First-principles data

## ClO6PtRb [P312], +1% uniaxial strain along [0001], other dimensions held
r2SCAN meta-GGA results
remark: without LO-TO splitting
top optical phonon: 748 cm-1

## Ti2VZn [P4/mmm]
MACE-MPA-0 (machine-learned potential) results
remark: without LO-TO splitting
top optical phonon: 213 cm-1

## Cd3S2Se4Zn3 [P3m1], -1.6% uniaxial strain along [1-100]
DFT (PBEsol) results
remark: without LO-TO splitting
top optical phonon: 317 cm-1

## InGaAl4N3P3 [Cm], -3% uniaxial strain along [100]
r2SCAN meta-GGA results
remark: without LO-TO splitting
top optical phonon: 712 cm-1

## ordered HgSe0.25Te0.75 [R3m]
DFT (PBEsol) results
remark: without LO-TO splitting
top optical phonon: 159 cm-1

## Cs3H4KPt2 [P-4m2]
WC results
remark: without LO-TO splitting
top optical phonon: 2019 cm-1

## S2Sb2Se [R-3m]
rVV10 results
remark: without LO-TO splitting
top optical phonon: 258 cm-1

## MgNa2Se4Sn [I-4], at 0.5 GPa
DFT (PBEsol) results
remark: without LO-TO splitting
top optical phonon: 310 cm-1

## Cs2I3K [P-3m1]
r2SCAN meta-GGA results
remark: without LO-TO splitting
top optical phonon: 110 cm-1

## LaAuGa2 [R-3m]
AM05 results
remark: without LO-TO splitting
top optical phonon: 182 cm-1

## BrClF4HfK2 [Cm]
DFT (PBEsol) results
remark: without LO-TO splitting
top optical phonon: 568 cm-1

## LaScTe [P4/nmm]
DFT (PBEsol) results
remark: without LO-TO splitting
top optical phonon: 242 cm-1

## scheelite-type scandium orthovanadate, +2% biaxial strain in the (110) plane
DFT (PBEsol) results
remark: without LO-TO splitting
top optical phonon: 841 cm-1
measured: unstrained ScVO4 (I41/a): highest zone-centre phonon = 826.1 cm⁻¹ (powder, Raman)

## FrK2O4Ta [I-42m]
HISS results
remark: without LO-TO splitting
top optical phonon: 869 cm-1

## Zn2Y2Cu2As3P [Cm], +1% biaxial strain in the (001) plane
r2SCAN meta-GGA results
remark: without LO-TO splitting
top optical phonon: 285 cm-1

## CaLaPdZn [Amm2]
MACE-MPA-0 (machine-learned potential) results
remark: without LO-TO splitting
top optical phonon: 163 cm-1

## S5SeW2Zr [Cm]
rVV10 results
remark: without LO-TO splitting
top optical phonon: 405 cm-1

## GaH12NSn3 [R3m]
vdW-DF2 results
remark: without LO-TO splitting
top optical phonon: 1891 cm-1

## Ag4Al3 [Immm], +2% biaxial strain in the (001) plane
PET-MAD-S 1.6 (machine-learned potential) results
remark: without LO-TO splitting
top optical phonon: 281 cm-1

## C3V2Zr4 [P31m]
SevenNet-l3i5 (machine-learned potential) results
remark: without LO-TO splitting
top optical phonon: 639 cm-1

## CaSe4TeZn4 [Imm2], +4.5% shear strain between [100] and [010]
DFT (PBEsol) results
remark: without LO-TO splitting
top optical phonon: 273 cm-1

## GeYZn2 [P4/mmm]
DFT (PBEsol) results
remark: without LO-TO splitting
top optical phonon: 226 cm-1

## Au3Ca2Si [R-3m]
MACE-MPA-0 (machine-learned potential) results
remark: without LO-TO splitting
top optical phonon: 198 cm-1

## Au2FeRh [I-4m2], at 4 GPa
SevenNet-l3i5 (machine-learned potential) results
remark: without LO-TO splitting
top optical phonon: 172 cm-1

## cadmium(II) selenide (CdSe) [Fm-3m], +2% biaxial strain in the (001) plane, other dimensions held
optB86b-vdW results
remark: without LO-TO splitting
top optical phonon: 101 cm-1
measured: unstrained CdSe (wurtzite, P63mc): zone-centre TO phonon = 172 cm⁻¹ (single crystal, E1)

## KLuSe2 [P-3m1], +2% biaxial strain in the (10-10) plane, other dimensions held
DFT (PBEsol) results
remark: without LO-TO splitting
top optical phonon: 177 cm-1

## Zr2AgCu [P4mm]
r2SCAN meta-GGA results
remark: without LO-TO splitting
top optical phonon: 218 cm-1

## YAgS2 [P-421m]
PET-MAD-S 1.6 (machine-learned potential) results
remark: without LO-TO splitting
top optical phonon: 330 cm-1

## tin(II) oxide (SnO) [Pca21]
DFT-LDA results
remark: without LO-TO splitting
top optical phonon: 511 cm-1

## Al4As2InP3 [R3m], at 4.5 GPa
DFT (PBEsol) results
remark: without LO-TO splitting
top optical phonon: 481 cm-1

## As4GaIn4P [Imm2], -1.6% uniaxial strain along [010]
DFT (PBEsol) results
remark: without LO-TO splitting
top optical phonon: 314 cm-1

## cadmium(II) sulfide (CdS) [R3m], +2.25% biaxial strain in the (0001) plane, other dimensions held
r2SCAN meta-GGA results
remark: without LO-TO splitting
top optical phonon: 279 cm-1
measured: CdS (F-43m): highest zone-centre phonon = 246 cm⁻¹ (film, 4.1 nm, 100 K, in situ resonant Raman)